{"formula": "orthorhombic CuC2As3", "sg": "Cmcm, No. 63", "xc": "DFT-LDA", "density of states within about 0.4 eV of the Fermi level [states/eV per atom]": 0.326}
{"formula": "orthorhombic W2TiMoTe8", "sg": "Pmm2, No. 25", "xc": "DFT-LDA", "density of states within about 0.4 eV of the Fermi level [states/eV per atom]": 0.479}
{"formula": "CsTaF3", "sg": "Pm-3m", "xc": "GAM", "remark": "doubtful: a missing or small moment may come from starting with too little spin, or none", "density of states within about 0.4 eV of the Fermi level [states/eV per atom]": 1.085}
{"formula": "trigonal Sn11C", "sg": "P3m1, No. 156", "xc": "r2SCAN meta-GGA", "density of states within about 0.4 eV of the Fermi level [states/eV per atom]": 0.192}
{"formula": "tetragonal La3Ni2O6", "sg": "I4/mmm, No. 139", "xc": "PBEsol+SOC", "density of states within about 0.4 eV of the Fermi level [states/eV per atom]": 0.486}
{"formula": "trigonal HfZr2Se3Te3", "sg": "P31m, No. 157", "xc": "r2SCAN+D3(BJ)", "density of states within about 0.4 eV of the Fermi level [states/eV per atom]": 0.182, "highest zone-centre vibration of the computed cell [cm⁻¹]": 230.3, "energy of mixing from ZrSeTe and HfSeTe in the P3m1 structure [meV/atom]": -0.036}
{"formula": "SrCa2LaNi", "sg": "P4/mmm", "xc": "HSE06 hybrid DFT", "density of states within about 0.4 eV of the Fermi level [states/eV per atom]": 0.711}
{"formula": "orthorhombic Hf2MoTl", "sg": "Cmmm, No. 65", "xc": "AM05", "density of states within about 0.4 eV of the Fermi level [states/eV per atom]": 0.577}
{"formula": "Sb4Al4NAs7", "sg": "R3m", "xc": "HSE06 hybrid DFT", "density of states within about 0.4 eV of the Fermi level [states/eV per atom]": 0.261}
{"formula": "SrMgAuGe2", "sg": "I-4m2", "xc": "HSE12+SOC", "density of states within about 0.4 eV of the Fermi level [states/eV per atom]": 0.191}
{"formula": "monoclinic Mo3Pt", "sg": "P2/m, No. 10", "xc": "HSEsol", "density of states within about 0.4 eV of the Fermi level [states/eV per atom]": 0.614}
{"formula": "orthorhombic Ta2Ru", "sg": "Fmmm, No. 69", "xc": "DFT (PBEsol)", "density of states within about 0.4 eV of the Fermi level [states/eV per atom]": 0.797}
{"formula": "orthorhombic WNbS2Se2", "sg": "Amm2, No. 38", "xc": "HSE03", "density of states within about 0.4 eV of the Fermi level [states/eV per atom]": 0.405}
{"formula": "monoclinic Pt2InF8", "sg": "C2/m, No. 12", "xc": "HSE06 hybrid DFT", "density of states within about 0.4 eV of the Fermi level [states/eV per atom]": 0.163}
{"formula": "tetragonal ordered Ca4Sn0.5Ge0.5P", "sg": "I4/mmm, No. 139", "xc": "r2SCAN+SOC", "density of states within about 0.4 eV of the Fermi level [states/eV per atom]": 0.361}
{"formula": "ScTeSe", "sg": "Cm", "xc": "DFT (PBEsol)", "density of states within about 0.4 eV of the Fermi level [states/eV per atom]": 0.193, "highest zone-centre vibration of the computed cell [cm⁻¹]": 277.6, "energy of mixing from ScSe2 and ScTe2 in the C2/m structure [meV/atom]": 26.15}
{"formula": "monoclinic MoSnPt2Se8", "sg": "P2/m, No. 10", "xc": "DFT-LDA", "density of states within about 0.4 eV of the Fermi level [states/eV per atom]": 0.410}
{"formula": "trigonal ordered TiMoSe2.5Te1.5", "sg": "P3m1, No. 156", "case": "fixed W2Mo2Se5Te3 cell", "xc": "optB88-vdW", "density of states within about 0.4 eV of the Fermi level [states/eV per atom]": 0.461}
{"formula": "orthorhombic Sc9Hf2Zr", "sg": "Immm, No. 71", "case": "uniaxial strain ∥ [010]: -2.25%, transverse dimensions constant", "xc": "rev-vdW-DF2", "density of states within about 0.4 eV of the Fermi level [states/eV per atom]": 1.534}
{"formula": "orthorhombic ordered Mn3GaSn0.5Si1.5", "sg": "Cmmm, No. 65", "xc": "vdW-DF-cx", "density of states within about 0.4 eV of the Fermi level [states/eV per atom]": 0.842, "spin polarisation near the Fermi level [%]": -49.19, "largest spin moment on one atom [μB]": 1.778}
{"formula": "tetragonal Cd2SnPbSb4", "sg": "I-4, No. 82", "xc": "TASK", "density of states within about 0.4 eV of the Fermi level [states/eV per atom]": 0.069}
{"formula": "monoclinic ordered Y2Hf0.5Zr0.5N3", "sg": "C2/m, No. 12", "xc": "HSEsol", "density of states within about 0.4 eV of the Fermi level [states/eV per atom]": 0.157, "highest zone-centre vibration of the computed cell [cm⁻¹]": 593.6, "energy of mixing from Y2HfN3 and Y2ZrN3 in the Immm structure [meV/atom]": -0.536}
{"formula": "TaWMo2S8", "sg": "P3m1", "case": "+1% biaxial strain in the (0001) plane", "xc": "LAK", "density of states within about 0.4 eV of the Fermi level [states/eV per atom]": 0.175}
{"formula": "AlB2-type MgB2", "experimental value": "plasma energy 6.3 eV (roughly, along c, from the spectral weight below 1.7 eV, at room temperature, by ellipsometry and reflectivity, on a single crystal), plasma energy 6.3 eV (in the basal plane, 295 K, ellipsometry and reflectivity)", "xc": "DFT (PBEsol)", "density of states within about 0.4 eV of the Fermi level [states/eV per atom]": 0.228, "Drude plasma energy (mean over directions) [eV]": 7.112, "Drude plasma energy (in the basal plane) [eV]": 7.242, "Drude plasma energy (along c) [eV]": 6.845, "resistivity times mean free path, ρλ (mean over directions) [10⁻¹⁶ Ω m²]": 8.988, "resistivity times mean free path, ρλ (in the basal plane) [10⁻¹⁶ Ω m²]": 8.389}
{"formula": "monoclinic PbNbP2O8", "sg": "C2/m, No. 12", "case": "fixed BaNbP2O8 cell", "xc": "HISS", "remark": "doubtful: a missing or small moment may come from starting with too little spin, or none", "density of states within about 0.4 eV of the Fermi level [states/eV per atom]": 0.185}
{"formula": "Rh3Mg2In", "sg": "P-3m1", "xc": "DFT (PBEsol)", "density of states within about 0.4 eV of the Fermi level [states/eV per atom]": 0.528, "shear modulus (Hill average) [GPa]": 74.65, "Young's modulus (Hill average) [GPa]": 191.6, "highest zone-centre vibration of the computed cell [cm⁻¹]": 305.2, "energy of mixing from RhIn and RhMg in the Pm-3m structure [meV/atom]": -81.42, "Poisson's ratio (Hill average)": 0.283}
{"formula": "monoclinic ordered Ba0.5Sr0.5Bi5", "sg": "C2/m, No. 12", "xc": "DFT (PBEsol)", "density of states within about 0.4 eV of the Fermi level [states/eV per atom]": 0.521, "highest zone-centre vibration of the computed cell [cm⁻¹]": 119.9, "energy of mixing from BaBi5 and SrBi5 in the Immm structure [meV/atom]": -0.357}
{"formula": "SrMg2PtSn", "sg": "Fmm2", "xc": "DFT (PBEsol)", "density of states within about 0.4 eV of the Fermi level [states/eV per atom]": 0.550}
{"formula": "tetragonal Lu2ZrP3", "sg": "I4/mmm, No. 139", "xc": "HSE06 hybrid DFT", "density of states within about 0.4 eV of the Fermi level [states/eV per atom]": 0.215, "highest zone-centre vibration of the computed cell [cm⁻¹]": 328.2}
{"formula": "orthorhombic MgOsO4", "sg": "Pnc2, No. 30", "xc": "revTPSS", "density of states within about 0.4 eV of the Fermi level [states/eV per atom]": 0.542}
{"formula": "monoclinic Ta10CoCu", "sg": "C2/m, No. 12", "xc": "DFT-LDA", "density of states within about 0.4 eV of the Fermi level [states/eV per atom]": 0.818, "spin polarisation near the Fermi level [%]": -1.36, "largest spin moment on one atom [μB]": 0.397}
{"formula": "Pd5Ge7", "sg": "I4mm", "xc": "HSE06 hybrid DFT", "density of states within about 0.4 eV of the Fermi level [states/eV per atom]": 0.297}